crystal	symmetry	system	method	remark	result	measured
orthorhombic BaRuO₃	Pmn2₁, #31	-	r²SCAN	-	mean atomic volume 14.7 A^3/atom	BaRuO3 (R-3m): volume = 13.78 Å³/atom (diffraction)
tetragonal LaCu₄P₃	P4/nmm, #129	-	r²SCAN	-	bulk modulus B 115 GPa	-
tetragonal RbCuGaSb₂O₈	P4₂/m, #84	-	r2SCAN, with faces that a learned potential relaxed and DFT didn't	-	E_f (5 nm NP, from slabs relaxed by MLIP, not DFT) -1.517 eV atom⁻¹	-
tetragonal Zr₃NiCu₄	P4/mmm, #123	-	r²SCAN	-	magnetic moment per atom 0.16 μB per atom	-
monoclinic Ga₁₅PbSnSb₁₅	Cm, #8	-	HSEsol	-	magnetic moment per atom 0.00 μB per atom	-
tetragonal WAlB	I4₁/amd, #141	-	r²SCAN	-	shear elastic modulus 158 GPa; modulus of elasticity 389 GPa	-
β-ReO₂ (023)	-	-	r²SCAN	-	surface energy per unit area 2.03 J/m^2	-
tetragonal HfZnGa₅	P4/mmm, #123	-	r²SCAN	-	enthalpy of formation -0.10 eV atom⁻¹	-
Nd₂Ti₂O₇ pyrochlore	-	-	r2SCAN+U	-	enthalpy of formation -3.58 eV atom⁻¹	-
orthorhombic Ba₄SrH₄(CN₂)₃	Pba2, #32	-	an estimate of Ce³⁺'s light (PBEsol ΔSCF and a learned potential's force constants, scaled to measurement)	-	estimated photon energy of 5d → 4f emission from trivalent cerium 1.73 eV	-
YCu3Ti4O12	Im-3	neutral O vacancy	r2SCAN+U	-	total magnetic moment difference (cell with one vacancy minus perfect cell) -2 μB	-
orthorhombic Sr₅Bi₂O₂	Pbam, #55	-	r²SCAN	-	mean atomic volume 28.8 A^3/atom	-
Ni4SiO6	Pmma	-	r2SCAN+U	-	mean atomic volume 9.5 A^3/atom	-
CaZnWO5	C2/m	-	derived from HSE06, and from the study of self-trapping (r2SCAN, with the carrier's self-interaction removed), with any spin-orbit correction	-	calculated band gap (including any spin-orbit correction) minus the self-trapped electron level depth 2.16 eV	-
tetragonal KLa₃S₂F₆	P4mm, #99	-	r²SCAN	-	magnetic moment per atom 0.00 μB per atom	-
orthorhombic Al₂HfO₅	Cmcm, #63	-	HSE06	-	calculated minimum direct band gap 6.82 eV; calculated band gap with SOC 6.82 eV	-
monoclinic Sc₃Ti₃C₄	Cm, #8	-	r²SCAN	-	ρ 3.94 g cm⁻³; E_hull (compound itself excluded from the hull) 70 meV per atom; crystal binding energy relative to isolated atoms 6.39 eV atom⁻¹; total density of states (TDOS) at EF 0.42 per eV per atom	-
monoclinic LaTaO₄	C2/c, #15	-	HSE06, of the electrons alone, at long wavelengths	-	optical anisotropy Δn 0.096; real part of the refractive index 2.017	-
Cs2K	I4/mcm	-	r²SCAN	-	enthalpy of formation 0.01 eV atom⁻¹	-
triclinic Si₅As₆O₂₅	P1, #1	-	r²SCAN	-	enthalpy of formation -1.93 eV atom⁻¹	-
orthorhombic CaHfO3	Pnma	-	HSEsol	-	calculated minimum direct band gap 6.11 eV; ρ 7.12 g cm⁻³; E_hull (compound itself excluded from the hull) -31 meV per atom	-
monoclinic AlSi₂₉C₂₉N	Cm, #8	-	r²SCAN	-	ρ 3.22 g cm⁻³; E_hull (compound itself excluded from the hull) 26 meV per atom; crystal binding energy relative to isolated atoms 6.39 eV atom⁻¹	-
tetragonal Sc₅Zr₂Ta₃Os₁₀ (116)	I4/mmm, #139	-	r²SCAN	-	surface energy per unit area 3.01 J/m^2	-
tetragonal Ir₈Pd₃Hg₃CdGa₃Al₆	P4mm, #99	-	r²SCAN	-	mean atomic volume 15.5 A^3/atom	-
rhombohedral La₂BiSe	R3̄m, #166	-	r2SCAN+rVV10	-	mean atomic volume 32.1 A^3/atom	-
orthorhombic LaFeO₃	-	-	r²SCAN	-	enthalpy of formation -2.79 eV atom⁻¹	formation enthalpy = -1374 kJ/mol (298 K)
trigonal CsTh₂As₂P	P3m1, #156	-	r2SCAN+rVV10	-	minimum site-exchange energy of two unlike atoms 4.52 eV	-
NaHgZn2InTe5	P212121	-	r2SCAN+rVV10	-	E_hull (compound itself excluded from the hull) 31 meV per atom	-
orthorhombic VMn₅Sn₁₀Sb₂	F222, #22	-	r2SCAN+rVV10	-	mean atomic volume 20.6 A^3/atom	-
rhombohedral La₂IrI₂	R3̄m, #166	-	r²SCAN	the magnetic order is undecided	site magnetic moment (max.) 0.10 μB; μ_0M_s 0.05 T; absolute value of the spin polarization at EF 6 %	-
trigonal TiOs₃Al₂	P3̄m1, #164	slab: large	r²SCAN	-	fluorine adsorption energy calculated with the r²SCAN functional -1.31 eV	-
cubic NaTaO3	Pm-3m	-	r²SCAN	-	magnetic moment per atom 0.00 μB per atom	-